At the HSE06 level, V2MoO8 (space group Pmn2_1, no. 31) shows a calculated bandgap energy of 1.99 eV. At the GW (G0W0@r²SCAN) level, Hg3OI (space group P-1, no. 2) (start: r²SCAN) shows a calculated bandgap energy of 2.05 eV. According to r²SCAN+rVV10, TlAuSe (space group P4/nmm, no. 129) has a calculated bandgap energy of 0.00 eV. According to HSE06, CaZn4O5 (space group I-4, no. 82) has a calculated bandgap energy of 3.06 eV. According to r2SCAN, zinc molybdate (space group Fd-3m, no. 227) has a calculated bandgap energy of 4.34 eV. Experiment gives ZnMoO4 (wolframite, P2/c) a band gap of 3.22 eV. At the HSE06 level, K5Mo4O14F (space group C2/c, no. 15) shows a calculated bandgap energy of 5.27 eV. At the DD-RSH-CAM with spin-orbit coupling level, matlockite (PbClF) (space group P4/nmm) shows a calculated bandgap energy of 5.09 eV. When PbClF (P4/nmm) is measured, the optical gap is 4.59 eV (single crystal, transmission edge). At the DD-r²SCANH with spin-orbit coupling level, Zn2(NH2)F3 (space group P2_1/m, no. 11) shows a calculated bandgap energy of 6.20 eV. At the r²SCAN+rVV10 level, Au3AsSe3 (space group R3c, no. 161) shows a calculated bandgap energy of 1.18 eV. According to HSE06, Na3YIn2O6 (space group C2/m) has a calculated bandgap energy of 4.06 eV. According to HSE06, NaGe2N3 (space group Cmc2_1, no. 36) has a calculated bandgap energy of 4.01 eV. At the r²SCAN+rVV10 level, BaAuSb (space group P63/mmc) shows a calculated bandgap energy of 0.00 eV.